GaSe (#140), -1.2% uniaxial strain parallel to [110]
functional: DFT-LDA
volume per atom: 21.2 Å³/atom
observed: unstrained GaSe (P63/mmc): volume = 24.24 Å³/atom (diffraction)